At the vdW-DF3-opt2 level, CeTe3 (space group Cmcm) shows an energy of formation of -1.0 eV per atom.
At the DFT-PBEsol level, CsCl-type AlIr shows an energy of formation of -0.9 eV per atom. Experiment gives it a formation enthalpy of -185 kJ/mol (give or take 0.018, by direct synthesis calorimetry).